First-principles data

Nb1 S4 Sc1 (space group I-4m2), P = 3 GPa by DFT-PBEsol → volume per atom 20 Å^3/atom
orthorhombic germanium selenide, -1.5% [001] uniaxial strain by hybrid DFT (HSE06) → theoretical VBM–CBM gap 1.4 eV; vs experiment: unstrained GeSe (Pnma): band gap = 1.13 eV (single crystal, room-temperature absorption)
MnTiO3 (space group R3c), -1.5% biaxial strain in the (0001) plane by MACE-MPA-0 (machine-learned potential) → energy difference ΔE with respect to the unstrained lattice 5.361 meV atom⁻¹, avg. in-plane stress (+ = tension) -5.004 GPa
Zn7S4Se3 (space group R3m), R3m order with 43% unlike pairs by Stillinger-Weber (force field) → volume per atom 21 Å^3/atom
Cd1 Ge1 In2 O6 (space group P-6m2) by DFT-PBEsol → volume per atom 13 Å^3/atom
Mg1 S6 Se2 Zn7 (space group P3m1), ε_biax = +3% in the (0001) plane, all other strains zero by r2SCAN+rVV10 → hole conductivity effective mass (directional harmonic mean) 0.457 m₀
Cr1 Mo2 N6 Ta3 (space group P3m1) by DFT-PBEsol → length of lattice vector a 2.849 Å, lattice constant c 16.89 Å, mass per unit volume 12.18 g/cc, mean NN distance 2.149 Å, min. Ta–1NN distance 2.187 Å, longest center-to-vertex distance in the Ta coordination polyhedron 2.210 Å
copper dialuminide (CuAl2) (space group I4/mmm), in the unit cell of RuAl2 by DFT-PBEsol → D(E) averaged from about 0.2 eV below to about 0.2 eV above E_F 0.417 states/eV per atom, Fermi-surface average of v_F 10.28 10⁵ m/s
S1 Se1 V1, 2D slab, in the unit cell of MoSSe by DFT-PBEsol → total magnetic moment per atom 0.3 μ_B/atom
Ba1 O6 Pb1 Sn2 (space group Amm2) by HSE06@PBE → theoretical VBM–CBM gap 2.3 eV
Ga1 Ir2 Sb1 (space group P-6m2) by DFT-PBE → bulk modulus K 165 GPa
CdS (space group P63mc), on the lattice of CdSe by B3LYP → theoretical VBM–CBM gap 1.9 eV; vs experiment: unstrained CdS (P63mc): band gap = 2.42 eV